Computed values

compound; space group; case; observed; method; remark; result
WSe2; Pnma; -; WSe2 (P63/mmc): volume = 20.15 Å³/atom (diffraction); DFT-LDA; -; atomic volume 20.2 Å³ per atom
TiSn3S8; -; freestanding sheet; -; DFT (r2SCAN); -; electron affinity χ 5.97 eV
SnSi5; C2/m; +3% biaxial strain in the (100) plane; -; DFT-LDA; doubtful; strain-induced change in total energy 21.28 meV/atom
NbC; P3m1; -; NbC (Fm-3m): volume = 11.16 Å³/atom (diffraction); DFT (PBE); -; atomic volume 13.7 Å³ per atom
MoReS3Se; Pm; (001) biaxial strain, ε∥ = +3%, ε⊥ = 0; -; PBE+D3(BJ); -; "average nearest-neighbor distance 2.414 Å; minimum first-shell distance around S 2.367 Å; maximum distance from S to its first-shell neighbors 2.466 Å"
rutile SnO2; P42/mnm; -; volume = 11.92 Å³/atom (diffraction); DFT (PBEsol); -; atomic volume 12.7 Å³ per atom
Cu3Ag3Sn2; Pmm2; +1% biaxial strain parallel to (001); -; PET-OMAD-S (machine-learned potential); -; "strain-induced change in total energy 0.636 meV/atom; ⟨σ∥⟩ (tension positive) 0.798 GPa"
zinc-blende boron monophosphide; F-43m; -; volume = 11.68 Å³/atom (diffraction); DFT-LDA; -; atomic volume 11.5 Å³ per atom
SnPt2Se6; P-3m1; -; -; DFT-LDA; doubtful: it includes the strain energy of another functional's geometry; ΔHf -0.38 eV per atom
bcc Fe; Im-3m; +2.25% uniaxial strain along [110]; unstrained Fe (α (bcc), Im-3m): density = 7.85 g/cm³; DFT (PBEsol); -; "density 8.339 g/cm3; average nearest-neighbor distance 2.416 Å; minimum first-shell distance around Fe 2.416 Å; maximum distance from Fe to its first-shell neighbors 2.455 Å; average strain perpendicular to the loading direction -0.599 %"
germanium disulphide (GeS2); -; freestanding sheet, -1.5% in-plane uniaxial strain perpendicular to the shortest lattice vector; -; HSE06@PBE; -; calculated lowest direct bandgap 2.838 eV
NaLiH2; P4/mmm; -; -; DFT (PBEsol); -; calculated bandgap 3.50 eV
Li2PdO2; Immm; -2.25% [010] uniaxial strain; -; DFT (PBEsol); without LO-TO splitting; highest Γ-point phonon frequency 673 cm-1
InAl2As3; C222; -; -; MACE-MPA-0+D3(BJ) (machine-learned potential); -; "shear modulus (VRH average) 28.51 GPa; isotropic Young's modulus in the Voigt–Reuss–Hill (VRH) scheme 76.01 GPa; VRH Poisson's ratio 0.333; Vickers hardness predicted by an empirical model 4.304 GPa; isotropic aggregate VP 5.062 km s⁻¹; vt (polycrystal) 2.532 km s⁻¹"
Ta2O5; Pmmn; -; Ta2O5 (phase not stated): formation enthalpy = -489 kcal/mol, or -3.029 eV/atom (298 K); DFT-LDA; -; ΔHf -3.14 eV per atom
zirconium chloronitride (ZrNCl); -; freestanding sheet, strained -2.4% along both in-plane axes; -; revPBE; -; electron affinity χ 4.13 eV
Zr6CN3; R3; -; -; DFT (r2SCAN); -; atomic volume 14.7 Å³ per atom
stannous sulfide (SnS); Pnma; in the unit cell of SnSe; unstrained SnS (orthorhombic, Pnma): smallest direct gap = 1.3 eV (approximate); hybrid DFT (HSE06); -; calculated lowest direct bandgap 2.012 eV
InNa3S2; Pmmm; -; -; DFT (PBEsol); -; atomic volume 27.3 Å³ per atom
hexagonal boron nitride; -; +0.8% [1-100] uniaxial strain; -; rev-vdW-DF2; -; electron effective mass m* 0.52 m₀
Be2SnSiN4; Ama2; -; -; DFT-LDA; doubtful; electron effective mass m* 0.41 m₀
LiPdAl2; Fm-3m; -; -; optB88-vdW; -; ΔHf -0.65 eV per atom
SnSi2O6; C2; -; -; PET-OMAD-S (machine-learned potential); -; atomic volume 14.2 Å³ per atom
MgZn3Se2Te2; P3m1; +2.4% biaxial strain parallel to (0001); -; PET-OMat-S (machine-learned potential); -; atomic volume 28.5 Å³ per atom
Ag2TaNbO6; R-3; -; -; r²SCAN+rVV10; -; ΔHf -2.19 eV per atom
γ-gallium monoselenide; R3m; (0001) biaxial strain, ε∥ = +1.5%, ε⊥ = 0; -; PBE+D3(BJ); -; lowest q = 0 optical phonon frequency ν_opt (minus sign if imaginary) 54.93 cm-1
chromium germanium tritelluride (CrGeTe3); -; freestanding sheet, strained +1.2% along both in-plane axes; -; DFT-LDA; -; ionization potential (IP) 5.25 eV
ZrNbCSi; R3m; -; -; DFT (PBE); -; "D(E) averaged from about 0.2 eV below to about 0.2 eV above EF 0.688 states/eV per atom; mean Fermi speed 3.440 10⁵ m/s"
NaAuC2N2; R-3; at a pressure of 10 GPa; -; DFT (r2SCAN); -; electron effective mass m* 0.05 m₀
MgAl2CSi; P3m1; at a pressure of 3 GPa; -; PET-MAD-S 1.6 (machine-learned potential); -; atomic volume 14.7 Å³ per atom
Sn3Si4C5Ge2; Cm; -; -; rev-vdW-DF2; doubtful: it includes the strain energy of another functional's geometry; ΔHf 0.38 eV per atom
TiWC; P3m1; at a pressure of 10 GPa; -; PET-MAD-S 1.6 (machine-learned potential); without LO-TO splitting; highest Γ-point phonon frequency 699 cm-1